| crystal | space group | case | theory | remark | calculated minimum direct energy gap [eV] | experiment |
|---|---|---|---|---|---|---|
| tetragonal ordered Ga0.6Al0.4P | I-4m2 | using the Ga3Al2As5 cell parameters | PBE0 | - | 2.399 | - |
| cubic ordered BaHf0.5Zr0.5O3 | Fm-3m | at 3 gigapascals | LDA | - | 3.368 | - |
| wurtzite aluminum antimonide | P63mc | (0001)-plane biaxial strain: +2.4% | PW91 | - | 0.616 | unstrained AlSb (zincblende, F-43m): smallest direct gap = 2.22 eV |
| MoSSe | - | isolated sheet, in-plane strain: -1%, biaxial | GGA-PBEsol | - | 1.700 | - |
| orthorhombic ordered YSc2.5In0.5N4 | Cmmm | [010], [001] shear strain component = +0.75% | GGA-PBEsol | - | 0.382 | - |
| trigonal C6Si5Sn | P3m1 | - | HSEsol | - | 3.283 | - |
| monoclinic CaHfRb2Se4 | C2/m | - | HSE06@PBE | - | 2.028 | - |
| tetragonal ORbTl | P4/nmm | - | GGA-PBE | - | 1.059 | - |
| marcasite iron disulfide | - | (001)-plane biaxial strain: +2% | WC | - | 1.144 | - |
| orthorhombic sodium cuprate(III) (NaCuO2) | Cmcm | - | GGA-PBEsol | - | 0.931 | - |
| rutile-type ZrO2 | P42/mnm | +1% biaxial strain in the (001) plane, other dimensions held | HSE06@PBE | - | 5.580 | unstrained ZrO2 (monoclinic, P21/c): smallest direct gap = 5.3 eV (electron energy loss spectroscopy) |
| tetragonal ordered BaZr0.5Ti0.5O3 | P4/mmm | at 4 gigapascals | HSE | - | 3.825 | - |
| trigonal HfSe6SnZr | P3m1 | - | LDA | doubtful: the gap is so narrow that the bands may be crossed or inverted | 0.785 | - |
| ilmenite-type magnesium metasilicate | - | - | r²SCANh | - | 7.692 | MgSiO3 (enstatite, Pbca): band gap = 8.8 eV (300 K, normal-incidence specular reflectance) |
| ordered In0.5Ga0.5Te | - | isolated sheet | GGA-PBEsol | - | 1.403 | - |
| trigonal Bi2GeSb2Te7 | P-3m1 | - | LDA | - | 0.194 | - |
| rhombohedral ordered AlP0.25As0.75 | R3m | - | PBE0 | - | 3.559 | - |
| trigonal BaK2MgO8P2 | P-3m1 | (0001)-plane biaxial strain: -1.5% | TPSS | - | 6.002 | - |
| alpha-NaOH | Cmcm | started as Cmcm | PBE0 | - | 5.257 | - |
| cubic sodium molybdate (Na2MoO4) | Fd-3m | (001)-plane biaxial strain: +2% | r²SCAN | - | 4.837 | unstrained Na2MoO4 (Fd-3m): optical gap = 4.57 eV (absorption edge from [F(R)hv]^2 plot, UV-Vis diffuse reflectance) |
| orthorhombic Na2O3Pt | Fddd | (001) in-plane biaxial strain of -3%, no out-of-plane cell relaxation | GGA-PBE | - | 1.762 | - |
| orthorhombic C2Li3Si | Imm2 | - | GGA-PBE | - | 1.289 | - |
| trigonal Pb3S2Se | P31m | - | HSE06@PBE | - | 1.667 | - |
| galena (lead sulfide) | Fm-3m | - | B3LYP | - | 1.568 | smallest direct gap = 0.41 eV (rocksalt, 300 K, direct) |
| trigonal AlBN2 | P3m1 | - | GGA-PBEsol | - | 4.990 | - |
| hexagonal bismuth bromide (BiBr3) | P63/m | - | PBE+D3(BJ) | doubtful: it relaxed to a cell whose proportions differ from the given one's by over 8% | 2.541 | - |
| antifluorite rubidium selenide | Fm-3m | (110) in-plane biaxial strain of +2.4%, no out-of-plane cell relaxation | PBE0@PBE | - | 3.439 | - |
| zinc-blende ZnS | - | - | GW (G0W0 from PBE) | - | 3.248 | band gap = 3.6 eV (sphalerite, at Γ) |
| orthorhombic ordered Ga0.5In0.5N | Cmmm | - | LAK | - | 1.446 | Ga0.5In0.5N (alloy, wurtzite, P63mc): band gap = 1.75 eV (film, 295 K, optical absorption) |
| GeSi2 | Imma | at 6 GPa | r²SCAN | - | 1.089 | - |
| trigonal GeO8Si2Ti | P3m1 | - | GGA-PBEsol | - | 4.671 | - |
| tetragonal Al2Ga3InN6 | P-4m2 | - | HSE06@PBE | - | 2.487 | - |